tetragonal B7N4P3 [I-4m2, no. 119] (under uniaxial strain of +3% in the [100] direction, other dimensions fixed) was studied in HSE06, where its theoretical minimum vertical band gap equals 1.430 eV, its strain energy Es equals 12.35 meV per atom and its σ (uniaxial, tension positive) equals 16.25 GPa. Li2MgF4 [Cmmm] was studied in SCAN+rVV10, where its theoretical minimum vertical band gap equals 9.017 eV. Rb2MgCdF6 [Fm-3m] (+2% biaxial strain in the (001) plane, other dimensions held) was studied in HLE16, where its theoretical minimum vertical band gap equals 6.762 eV. Within HSE06, ScInSe2 [R-3m] is found to have a theoretical minimum vertical band gap of 1.606 eV and a hole effective mass (harmonic mean over directions) of 0.206 m₀. Within HSE06, Y2HfN2S2 [I4/mmm] is found to have a theoretical minimum vertical band gap of 1.694 eV. MgSc2Te4 [R-3m] was studied in HSE06+D3(BJ), where its theoretical minimum vertical band gap equals 2.311 eV. Within r²SCANh, tetragonal Zn2CdMgS4 [I-42m, no. 121] is found to have a theoretical minimum vertical band gap of 3.208 eV. Within r2SCAN, orthorhombic TaLaN2O [Fmmm, no. 69] (+1.5% biaxial strain parallel to (100), zero out-of-plane strain) is found to have a theoretical minimum vertical band gap of 1.074 eV. As measured, unstrained TaLaN2O (alloy, Imma) has a band gap of 2.0 eV (optical measurement). Within HSE06+D3, InGa3Te2Se2 [Cm] (-3% uniaxial strain along [010]) is found to have a theoretical minimum vertical band gap of 1.109 eV, a strain energy Es of 6.460 meV per atom and a σ (uniaxial, tension positive) of -2.317 GPa. triclinic C10H6S2 [P-1, no. 2] (at 2 GPa) was studied in rVV10, where its theoretical minimum vertical band gap equals 2.121 eV. Within HSE06, monoclinic NbCuO3 [C2/m, no. 12] (under uniaxial strain of +1.5% in the [001] direction, other dimensions fixed) is found to have a theoretical minimum vertical band gap of 2.285 eV. When unstrained NbCuO3 (C2/m) is measured, the smallest direct gap is 2.09 eV (powder, diffuse reflectance). Within HSEsol, trigonal HgCd2Se2Te [P3m1, no. 156] is found to have a theoretical minimum vertical band gap of 0.293 eV and a median of the optical transition energies of 4.085 eV. trigonal SiP2O6F2 [P-3, no. 147] was studied in HSE06+D3(BJ), where its theoretical minimum vertical band gap equals 8.790 eV. monoclinic FeKSe2 [C2/c, no. 15] (+1.5% biaxial strain parallel to (001), zero out-of-plane strain) was studied in HSE06, where its theoretical minimum vertical band gap equals 2.252 eV and its maximum spin magnetic moment on a single atom equals 3.634 μB. When unstrained FeKSe2 (C2/c) is measured, the ordered moment is 3 μB (powder, for Fe, neutron diffraction). Y4C3 [I-43d] (at 1.5 GPa) was studied in HSE06, where its theoretical minimum vertical band gap equals 1.089 eV and its median of the optical transition energies equals 3.523 eV. Within DD-r²SCANH, monoclinic SiF4 (silicon tetrafluoride) [C2/c, no. 15] (+2% biaxial strain parallel to (001), zero out-of-plane strain) is found to have a theoretical minimum vertical band gap of 15.57 eV. AlGaN2 [P-3m1] was studied in r2SCAN, where its theoretical minimum vertical band gap equals 2.764 eV. orthorhombic H5AsCl2 [Imm2, no. 44] was studied in LDA, where its theoretical minimum vertical band gap equals 4.993 eV. orthorhombic Cd2MgSSe2 [Imm2, no. 44] was studied in TPSS, where its theoretical minimum vertical band gap equals 1.343 eV. Within evGW0@r²SCAN, HgCl2 [Pnma] is found to have a theoretical minimum vertical band gap of 5.814 eV. When it is measured, the band gap is 4.4 eV. Within HSE12, monoclinic Cu4Ge2TeSSe4 [Cm, no. 8] is found to have a theoretical minimum vertical band gap of 1.271 eV. Within vdW-DF2, triclinic C10H18Br2N4S2Sn [P-1, no. 2] (at 1.5 GPa) is found to have a theoretical minimum vertical band gap of 3.395 eV. orthorhombic In2O2ClBr [Pmm2, no. 25] (using the Tl2O2ClBr cell parameters) was studied in HSE06+D3, where its theoretical minimum vertical band gap equals 3.451 eV. Within GW (G0W0@HSE06), rhombohedral GeCl3 [R-3, no. 148] is found to have a theoretical minimum vertical band gap of 7.058 eV and a median of the optical transition energies of 12.45 eV.